First-principles data

According to DFT-PBEsol, Al4HfZrC5 [R3m, No. 160] (-3% equibiaxial strain in (0001)) has an average DOS within approximately ±0.4 eV of the Fermi level of 0.168 states/eV per atom, a strain energy Es of 34.20 meV/atom and an average in-plane stress (tensile positive) of -16.22 GPa. According to DFT (LDA), Cr2Nb2C3Si [P3m1] (+1% biaxial strain in the (0001) plane, other dimensions held) has a mean nearest-neighbour distance of 2.142 Å, a min. Si–1NN distance of 2.521 Å and a largest Si–ligand distance in the first coordination shell of 3.193 Å. At the DFT (LDA) level, Sn2Si3 [Imm2, No. 44] (remark: doubtful) shows an average DOS within approximately ±0.2 eV of the Fermi level of 0.067 states/eV per atom. According to DFT-r2SCAN, In4GaBP6 [Cm] (on the lattice of In4GaBAs6) has a mean nearest-neighbour distance of 2.416 Å. At the DFT-PBE level, niobium dioxide [Pbca, No. 61] shows a lattice constant a of 5.013 Å, a unit-cell edge length b of 5.316 Å, a length of lattice vector c of 9.868 Å, a calculated density of 6.310 g cm⁻³, a mean nearest-neighbour distance of 2.065 Å and a min. O–1NN distance of 2.036 Å. In experiments on NbO2 (I41/a), the density is 5.9 g/cm³ (single crystal, 293 K). According to DFT-PBE, rock salt niobium monocarbide [Fm-3m, No. 225] has an average DOS within approximately ±0.2 eV of the Fermi level of 0.371 states/eV per atom and an average Fermi velocity of 8.021 10⁵ m/s. At the PBE+D3(BJ) level, CdZnS2 [P3m1, No. 156] (-3% equibiaxial strain in (0001)) shows a theoretical bandgap energy of 1.15 eV. At the BLYP+D3 level, CsCuCl3 [C2221] (+0.5% biaxial strain in the (001) plane) shows an average volume per atom of 29.2 Å3/atom. When unstrained CsCuCl3 (P6122) is measured, the volume is 26.94 Å³/atom (diffraction). At the DFT-PBE level, Ta2VC3 [P-3m1, No. 164] (-1.6% [0001] uniaxial strain) shows a lattice constant a of 3.128 Å, a length of lattice vector c of 7.406 Å, a calculated density of 11.88 g cm⁻³, a mean nearest-neighbour distance of 2.172 Å, a min. Ta–1NN distance of 2.193 Å and a largest Ta–ligand distance in the first coordination shell of 2.234 Å. At the MACE-MPA-0 (machine-learned potential) level, CdHfSb2 [P3m1, No. 156] shows an average volume per atom of 31.0 Å3/atom. According to MACE-MPA-0 (machine-learned potential), Sr2Hf2SiCl5 [Immm, No. 71] has a G_VRH of 16.01 GPa and a Young's modulus (Voigt–Reuss–Hill average) of 43.07 GPa. At the DFT-PBEsol level, In2Al2PAs3 [Pmm2, No. 25] shows a vt (polycrystal) of 2.723 km/s and a Debye temperature from elastic constants of 310.4 K.